Simulation summary

compound, space group, system, functional, remark, result, experiment
Nb₃Si, #82, -, r²SCAN, -, volume 17 Å³ per atom, Nb3Si (Pm-3m): volume 18.79 Å³/atom (diffraction)
Y₂Ni₃IrGe₄(112) surface, #99, -, r²SCAN, -, adsorption energy of F by r2SCAN -1.614 eV, -
ScGeTe3, P-31m, -, r2SCAN+rVV10, -, computed band gap 0.6 eV, -
ThMnAl(121) surface, #74, -, r²SCAN, "on (121), next to Mn", barrier to splitting adsorbed CH4 in r2SCAN 1.05 eV; barrier to splitting gaseous CH4 in r2SCAN 0.84 eV; transition-state energy for splitting CH4 in r2SCAN 0.84 eV, -
Ca₂Hf₃O₈, #12, Liᵢ defect, "the study of a defect (r2SCAN, against HSE06's band edges, with one trapped carrier's self-interaction removed)", -, "defect's formation energy in mid-gap, under the growth that favours it -1.14 eV; interstitial's formation energy in mid-gap, from its element -1.62 eV", -
Ag₇ZnCr₈Hf₈S₃₂, #42, -, HSE06, -, computed band gap 0.0 eV, -
Sc5SbTe4, R-3m, -, r2SCAN+rVV10, -, volume 25 Å³ per atom, -
Ti₃NbN₄, #221, -, r²SCAN, -, bulk modulus 305 GPa, -